Calculated properties

formula, space group, system, method, remark, result, experiment
WAsBr, P6̄m2, -, rev-vdW-DF2, -, calculated band gap 0.00 eV, -
Al₄P₂AsSb, Cm, under uniaxial strain of -1.5% in the [010] direction, DFT-PBE, doubtful, mean electron effective mass 0.34 electron masses, -
MgReSbBi, I4/mmm, -, PW91, -, volume 23.5 Å³ per atom, -
GeSSe, -, "ultrathin sheet, using the SnSSe cell parameters", DFT-PBE, -, electron affinity 5.90 eV, -
ordered Ge₀.₂₅Si₀.₇₅, P3m1, -, DFT-r2SCAN, without LO-TO splitting, highest zone-center phonon frequency 499 cm⁻¹, "Ge0.25Si0.75 (diamond-type random alloy, Fd-3m): highest zone-centre phonon = 502 cm⁻¹ (film, 300 K, Raman scattering)"
ZrSi5N8, F-43m, -, GLLB-SC, -, hole mass (harmonic mean over directions) 1.660 m_e, -
W₆CoCu, Pm3̄, -, MACE-MPA-0 (machine-learned potential), without LO-TO splitting, highest zone-center phonon frequency 168 cm⁻¹, -
GdPd₂Ge, Pnma, -, PBE+U, -, lattice constant a 7.515 Å; lattice constant b 7.126 Å; lattice constant c 5.660 Å, -